First-principles data

[WC] K2ClBr (space group R-3m): volume = 33.1 Å³/atom
[RPBE] WC-type NbN (space group P-6m2), -1.5% biaxial strain in the (0001) plane: volume = 10.9 Å³/atom; vs expt.: unstrained NbN (P-6m2): volume = 10.44 Å³/atom (diffraction)
[PBEsol] chalcopyrite copper gallium telluride: directional harmonic mean hole mass ⟨1/mh*⟩⁻¹ = 0.092 m_0, melting point = 843.6 K; vs expt.: melting point = 1140 K (chalcopyrite); CuGaTe2 (I-42d): hole mass = 0.65 m_e (powder, doped, 300 K, density-of-states mass from measured Seebeck and Hall data)
[PBE] LiNbO2 (space group P63/mmc), +0.5% biaxial strain in the (0001) plane: lowest zone-center optical phonon frequency (negative if imaginary) = 64.23 cm^-1, direction-averaged optical dielectric constant = 8.703